Computed values

Calculations on alpha'-strontium orthosilicate with r²SCAN yield a gap slope with pressure of 80.1 meV/GPa, a calculated gap slope with log volume of -6.95 eV, a calculated least direct gap slope with log volume of -6.95 eV and a hydrostatic bulk modulus of 86.7 GPa.

With r2SCAN+rVV10, we obtain for Ba₄TeSe₂S in Imma a gap slope with pressure of -50.2 meV/GPa, a calculated gap slope with log volume of 1.97 eV, a calculated least direct gap slope with log volume of 1.97 eV and a hydrostatic bulk modulus of 39.3 GPa.

Calculations on C₆H₆N₂OS₂ in P2₁ with r2SCAN+rVV10 yield a gap slope with pressure of -103 meV/GPa, a calculated gap slope with log volume of 1.36 eV, a calculated least direct gap slope with log volume of 1.30 eV and a hydrostatic bulk modulus of 13.2 GPa.

Calculations on Pr2ZrS5 in Pnma with r²SCAN (remark: 4f levels left out) yield a gap slope with pressure of -10.0 meV/GPa, a calculated gap slope with log volume of 0.79 eV, a calculated least direct gap slope with log volume of 0.79 eV and a hydrostatic bulk modulus of 79.2 GPa.

Calculations on IrSbSe in Pca2₁ with r²SCAN yield a gap slope with pressure of -7.5 meV/GPa, a calculated gap slope with log volume of 1.07 eV, a calculated least direct gap slope with log volume of 0.26 eV and a hydrostatic bulk modulus of 143 GPa.

With r²SCAN, we obtain for BaMgIrO6 in P312 a gap slope with pressure of 11.5 meV/GPa, a calculated gap slope with log volume of -0.78 eV, a calculated least direct gap slope with log volume of -0.38 eV, a log moment slope with log volume of 0.09 and a hydrostatic bulk modulus of 68.1 GPa.

With r2SCAN+rVV10, we obtain for Pb₆MoO₆(BO₃)₂ in Cmcm a gap slope with pressure of -109 meV/GPa, a calculated gap slope with log volume of 4.87 eV, a calculated least direct gap slope with log volume of 4.87 eV and a hydrostatic bulk modulus of 44.6 GPa.

With r²SCAN, we obtain for the strontium silver fluoride SrAg₂F₈ in I-4 a gap slope with pressure of -16.9 meV/GPa, a calculated gap slope with log volume of 0.55 eV, a calculated least direct gap slope with log volume of 0.55 eV and a hydrostatic bulk modulus of 32.8 GPa.

Calculations on K₂Nd(NO₃)₅·2H₂O in Fdd2 with r²SCAN (remark: 4f levels left out) yield a gap slope with pressure of -9.9 meV/GPa, a calculated gap slope with log volume of 0.23 eV, a calculated least direct gap slope with log volume of 0.23 eV and a hydrostatic bulk modulus of 22.9 GPa.

With r²SCAN, we obtain for the Pt-Be compound PtBe₅ in F-43m a gap slope with pressure of 12.3 meV/GPa, a calculated gap slope with log volume of -2.14 eV, a calculated least direct gap slope with log volume of -1.18 eV and a hydrostatic bulk modulus of 174 GPa.

With r²SCAN, we obtain for the sodium terbium sulfide NaTbS₂ in R-3m (remark: 4f levels left out) a gap slope with pressure of -45.5 meV/GPa, a calculated gap slope with log volume of 2.17 eV, a calculated least direct gap slope with log volume of 1.46 eV and a hydrostatic bulk modulus of 47.8 GPa.

Calculations on C₁₆H₁₈Cu₃N₂O₁₈P₄ in P-1 with r2SCAN+rVV10 yield a gap slope with pressure of 44.5 meV/GPa, a calculated gap slope with log volume of -0.98 eV, a calculated least direct gap slope with log volume of -0.98 eV, a log moment slope with log volume of -0.02 and a hydrostatic bulk modulus of 22.1 GPa.

Calculations on Ba₃SrMg₂Te₂O₁₂ in R3m with r²SCAN yield a gap slope with pressure of 59.2 meV/GPa, a calculated gap slope with log volume of -7.59 eV and a hydrostatic bulk modulus of 128 GPa.

With r²SCAN, we obtain for the copper hafnium sulfide Cu₄Hf₇S₁₆ in R3m a gap slope with pressure of -34.4 meV/GPa, a calculated gap slope with log volume of 2.38 eV, a calculated least direct gap slope with log volume of 2.38 eV and a hydrostatic bulk modulus of 69.2 GPa.

With r2SCAN+U, we obtain for Y5Co2O12 in P1 a gap slope with pressure of -7.3 meV/GPa, a calculated gap slope with log volume of 1.20 eV, a calculated least direct gap slope with log volume of 0.98 eV, a log moment slope with log volume of 0.77 and a hydrostatic bulk modulus of 166 GPa.

With r²SCAN, we obtain for SrV₂TeO₈ in C2/m a gap slope with pressure of -60.9 meV/GPa, a calculated gap slope with log volume of 2.53 eV, a calculated least direct gap slope with log volume of 0.90 eV and a hydrostatic bulk modulus of 41.6 GPa.

Calculations on half-Heusler TmNiSb with r²SCAN (remark: 4f levels left out) yield a gap slope with pressure of 5.0 meV/GPa, a calculated gap slope with log volume of -0.52 eV, a calculated least direct gap slope with log volume of -1.89 eV and a hydrostatic bulk modulus of 104 GPa.

Calculations on the calcium molybdenum oxide CaMoO₃ in C2/c with r2SCAN+U yield a gap slope with pressure of -10.7 meV/GPa, a calculated gap slope with log volume of 1.85 eV, a calculated least direct gap slope with log volume of 1.77 eV, a log moment slope with log volume of 0.37 and a hydrostatic bulk modulus of 172 GPa.

Calculations on the gallium chromium titanium selenide GaCrTi₃Se₈ in R3m with r²SCAN yield a gap slope with pressure of -17.3 meV/GPa, a calculated gap slope with log volume of 0.97 eV, a calculated least direct gap slope with log volume of 0.74 eV, a log moment slope with log volume of 0.50 and a hydrostatic bulk modulus of 56.3 GPa.

With r2SCAN+U, we obtain for the barium iron titanium oxide Ba₃Fe₂TiO₉ in P6₃mc a gap slope with pressure of 24.7 meV/GPa, a calculated gap slope with log volume of -3.29 eV, a calculated least direct gap slope with log volume of -2.78 eV, a log moment slope with log volume of 0.23 and a hydrostatic bulk modulus of 133 GPa.

Calculations on Cu3Ni(OH)6Cl2 in R-3m with r2SCAN+U yield a gap slope with pressure of 8.8 meV/GPa, a calculated gap slope with log volume of -0.67 eV, a calculated least direct gap slope with log volume of -0.67 eV, a log moment slope with log volume of 0.00 and a hydrostatic bulk modulus of 76.3 GPa.

With r2SCAN+rVV10, we obtain for BaCuTaS4 in P21/m a gap slope with pressure of -93.5 meV/GPa, a calculated gap slope with log volume of 3.02 eV, a calculated least direct gap slope with log volume of 2.43 eV and a hydrostatic bulk modulus of 32.3 GPa.

With r2SCAN+rVV10, we obtain for C₂H₈Cl₂N₄NiS₂ in Cc a gap slope with pressure of -55.8 meV/GPa, a calculated gap slope with log volume of 0.82 eV, a calculated least direct gap slope with log volume of 0.86 eV, a log moment slope with log volume of 0.02 and a hydrostatic bulk modulus of 14.6 GPa.

Calculations on CoGaRhO4 in P4122 with r2SCAN+U yield a gap slope with pressure of 6.5 meV/GPa, a calculated gap slope with log volume of -1.29 eV, a calculated least direct gap slope with log volume of -1.75 eV, a log moment slope with log volume of 0.06 and a hydrostatic bulk modulus of 198 GPa.

Calculations on the manganese chromium hafnium sulfide MnCr₂HfS₆ in R3 with r²SCAN yield a gap slope with pressure of 1.2 meV/GPa, a calculated gap slope with log volume of -0.11 eV, a calculated least direct gap slope with log volume of -0.63 eV, a log moment slope with log volume of 0.50 and a hydrostatic bulk modulus of 87.8 GPa.

With r2SCAN+rVV10, we obtain for C12H12Br2N2Zn in P-1 a gap slope with pressure of -59.0 meV/GPa, a calculated gap slope with log volume of 0.81 eV, a calculated least direct gap slope with log volume of 0.72 eV and a hydrostatic bulk modulus of 13.7 GPa.

Calculations on BOS in P1 with r2SCAN+rVV10 yield a gap slope with pressure of -328 meV/GPa, a calculated gap slope with log volume of 4.95 eV, a calculated least direct gap slope with log volume of -0.78 eV and a hydrostatic bulk modulus of 15.1 GPa.

With r²SCAN, we obtain for K₄Nb₈SiO₁₈(PO₄)₄ in P-4m2 a gap slope with pressure of 58.6 meV/GPa, a calculated gap slope with log volume of -5.16 eV, a calculated least direct gap slope with log volume of -5.16 eV and a hydrostatic bulk modulus of 88.1 GPa.

Experiment gives CrSi2 (P6222) a bulk modulus of 172 GPa (single crystal). With r²SCAN, we obtain for C40 chromium disilicide in P6₂22 a gap slope with pressure of 2.0 meV/GPa, a calculated gap slope with log volume of -0.43 eV, a calculated least direct gap slope with log volume of -1.20 eV and a hydrostatic bulk modulus of 216 GPa.

With r²SCAN, we obtain for Y₂CuGe₄O₁₂ in P-1 a gap slope with pressure of 8.9 meV/GPa, a calculated gap slope with log volume of -0.83 eV, a log moment slope with log volume of 0.03 and a hydrostatic bulk modulus of 93.3 GPa.

With r2SCAN+rVV10, we obtain for the potassium sodium gallium arsenide K₂NaGaAs₂ in Ibam a gap slope with pressure of 162 meV/GPa, a calculated gap slope with log volume of -4.14 eV, a calculated least direct gap slope with log volume of -4.14 eV and a hydrostatic bulk modulus of 25.6 GPa.

Calculations on Ag₂Zr(SeO₃)₂F₂ in Cmce with r²SCAN yield a gap slope with pressure of -84.4 meV/GPa, a calculated gap slope with log volume of 3.82 eV, a calculated least direct gap slope with log volume of 3.82 eV and a hydrostatic bulk modulus of 45.3 GPa.